First-principles data

Sr2FeTaO6 [P4/mmm] | r²SCAN+U | volume: 13 Å³/atom [experiment: Sr2FeTaO6 (P21/c): volume 12.57 Å³/atom (diffraction)]